First-principles data

crystal & case & theory & volume per atom [Å³ per atom] & lab value \\
\hline
tetragonal zirconium(IV) oxide & under uniaxial strain of +0.8% in the [100] direction & GGA-PBEsol & 11.1 & unstrained ZrO2 (P42/nmc): volume 11.13 Å³/atom (diffraction) \\